Simulation summary

| crystal | space group | case | theory | remark | result | measured |
|---|---|---|---|---|---|---|
| ScTa3Ag4 | I4mm | - | HSE06 | - | formation enthalpy 0.2 eV atom⁻¹ | - |
| Hg₄MgZnSe₄Te₂ | C222, orthorhombic | - | r²SCAN | - | formation enthalpy -0.5 eV atom⁻¹ | - |
| Cs₂KNaOI₂ | Immm, orthorhombic | ε_biax = +1.2% in the (001) plane | N12 | - | average ε_∞ 3.075; long-wavelength refractive index n_∞ averaged over polarisation directions 1.754 | - |
| Ag₂CdGeS₃Se | Cm, monoclinic | - | HSE12s | - | calculated direct band gap 1.567 eV; hole eff. mass (directional harmonic avg.) 0.445 m_e; Hill-averaged shear modulus G_H 18.09 GPa; Young's modulus (Voigt–Reuss–Hill average) 48.93 GPa; Hill-averaged Poisson ratio 0.352; longitudinal wave velocity of the polycrystalline aggregate 3.997 km/s | - |
| NbRhSn | F-43m | +1.5% uniaxial strain along [111] | PBEsol on HSE06 bands + spin-orbit coupling | - | electron mobility (directional average, 300 K) 687.7 cm2/V·s; electron mobility μ_e in the loading direction at T = 300 K 717.7 cm2/V·s; mean electron mobility transverse to the applied stress at 300 K 672.8 cm2/V·s | - |
| MgScPt | P2₁/m, monoclinic | - | r²SCAN | - | lattice parameter a 4.329 Å; b-axis lattice constant 5.595 Å; c-axis length 5.097 Å; calculated density 7.853 g/cc; ⟨d_NN⟩ 2.769 Å; mean interatomic distance between magnesium and its 12 nearest neighbouring atoms 2.963 Å | - |
| ZrHf2CN2 | Imm2 | - | PBEsol | - | cell volume per atom 12 Å3/atom | - |
| Ba3ZrSnPbO9 | P3m1 | - | HSE06 | - | cell volume per atom 15 Å3/atom | - |
| CdHg₅Te₆ | P3m1, trigonal | -1.6% uniaxial strain parallel to [0001] | r²SCAN | - | strain energy per atom 1.286 meV per atom; uniaxial tensile stress (negative in compression) -0.742 GPa | - |
| ScAu₂AgGa₂ | P3̄m1, trigonal | - | PBEsol | without LO-TO splitting | highest Γ-point phonon frequency 210 cm^-1 | - |
| Na₃MnH₆ | R3̄, rhombohedral | - | HSEsol | - | cell volume per atom 10 Å3/atom | - |
| In4HgSeTe2 | P2/m | at 2 GPa | r²SCAN | - | density of electronic states g(E) within roughly 0.2 eV on either side of the Fermi level 0.358 states/eV per atom | - |
| half-Heusler TiIrAs | F4̄3m, cubic | external pressure of 8 GPa | PET-OMAD-S (machine-learned potential) | - | softest optical mode frequency at q = 0 (negative if unstable) 203.1 cm^-1 | - |
| wurtzite indium mononitride | - | +1.5% uniaxial strain parallel to [11̄00] | r²SCAN | - | lattice parameter a 3.586 Å; c-axis length 5.707 Å; calculated density 6.802 g/cc; ⟨d_NN⟩ 2.167 Å; d_min(N–first shell) 2.167 Å; longest center-to-vertex distance in the N coordination polyhedron 2.176 Å | unstrained InN (wurtzite, P63mc): a = 3.54 Å (298 K), density = 6810 kg/m³ (300 K) |
| barium difluoride | P6₃/mmc, hexagonal | - | RPA@r2SCAN | - | formation enthalpy -4.0 eV atom⁻¹ | BaF2 (Fm-3m): formation enthalpy = -287.9 kcal/mol (298 K) |
| epsilon-indium(II) selenide | - | -2% uniaxial strain parallel to [0001] | HSE06+D3 | - | lattice parameter a 4.037 Å; c-axis length 16.78 Å; calculated density 5.436 g/cc; ⟨d_NN⟩ 2.639 Å; d_min(Se–first shell) 2.639 Å; longest center-to-vertex distance in the Se coordination polyhedron 2.640 Å | unstrained InSe (P-6m2): a = 4.005, c = 16.64 Å (X-ray diffraction); unstrained InSe (phase not stated): density = 5.55 g/cm³ |